First-principles data

Within r²SCAN, In₃AlAs₃Sb [No. 25] (remark: without LO-TO splitting) is found to have a highest phonon wavenumber at q = 0 (without LO–TO splitting) of 328 cm⁻¹.

Within PBEsol, LaRuSi [P4/nmm] (remark: without LO-TO splitting) is found to have a highest phonon wavenumber at q = 0 (without LO–TO splitting) of 359 cm⁻¹.

iron platinum boride (FePt₃B₂) [No. 42] (in the FeNi₃B₂ lattice) was studied in PBEsol (remark: without LO-TO splitting), where its highest phonon wavenumber at q = 0 (without LO–TO splitting) equals 737 cm⁻¹.

sodium cobalt fluoride (NaCoF₆) [No. 148] (in the NaIrF₆ lattice) was studied in CHGNet 0.3.0 (machine-learned potential) (remark: without LO-TO splitting), where its highest phonon wavenumber at q = 0 (without LO–TO splitting) equals 512 cm⁻¹.

Within LDA, NbS2 [R-3m] (at 1 GPa) (remark: without LO-TO splitting) is found to have a highest phonon wavenumber at q = 0 (without LO–TO splitting) of 415 cm⁻¹. As measured, NbS2 (3-layer polytype, R3m) at ambient pressure has a highest zone-centre phonon of 450 cm⁻¹ (Raman spectroscopy).

Within EAM (force field), Zr2Co2Ag [Immm] (remark: doubtful: it relaxed to a cell whose proportions differ from the given one's by over 8%; without LO-TO splitting) is found to have a highest phonon wavenumber at q = 0 (without LO–TO splitting) of 301 cm⁻¹.

Within r²SCAN, KRbRuS₂Cl₄ [No. 119] (remark: without LO-TO splitting) is found to have a highest phonon wavenumber at q = 0 (without LO–TO splitting) of 461 cm⁻¹.

Within r²SCAN, Zn₅Se₃STe [No. 8] (remark: without LO-TO splitting) is found to have a highest phonon wavenumber at q = 0 (without LO–TO splitting) of 306 cm⁻¹.